Al3B3As4Sb2 [#156], +1.5% biaxial strain parallel to (0001); SevenNet-l3i5+D3(BJ) (machine-learned potential); average volume per atom 20 Å^3/atom
LaTeF [P-6m2]; PET-MAD-S 1.6 (machine-learned potential); Debye temperature ΘD from the average sound velocity 275.1 K
CaSr3O4 [#221], [001] axis strained uniaxially by -0.5%; PET-OMat-S (machine-learned potential); ΔE vs. the undeformed cell 0.220 meV/atom; uniaxial stress (tension positive) -0.803 GPa
CdNa2Cl4 [#65], at the lattice parameters of Na2MgCl4; GGA-PBEsol (remark: without LO-TO splitting); highest optical phonon frequency at Γ 222 cm^-1
TlInTe2 [I-4m2]; r²SCAN; average volume per atom 36 Å^3/atom [expt.: TlInTe2 (I4/mcm): volume 32.38 Å³/atom (diffraction)]
Zn2HgPbS4 [#160]; MACE-MPA-0 (machine-learned potential); average volume per atom 25 Å^3/atom
Pd5InAs [#123]; GGA-PBEsol; ΔHf -0.5 eV per atom
GaZn2EuSi [#107]; GGA-PBEsol; average volume per atom 18 Å^3/atom
Ga2SiSe [I-42d], -0.5% biaxial strain in the (100) plane; LDA; calculated Eg^dir 0.982 eV
BiAu4Sr4Sb3 [#215]; GGA-PBEsol; average volume per atom 28 Å^3/atom
AuNaC2 [#123]; PBEsol+D3(BJ); ΔHf 0.4 eV per atom
ZnHg2SeTe2 [#119]; GGA-PBEsol; elastic stiffness constant C44 23.36 GPa; νH 0.344; aggregate compressional wave velocity VP 3.083 km/s; transverse sound velocity vt of the polycrystalline aggregate 1.503 km/s; Debye temperature ΘD from the average sound velocity 161.2 K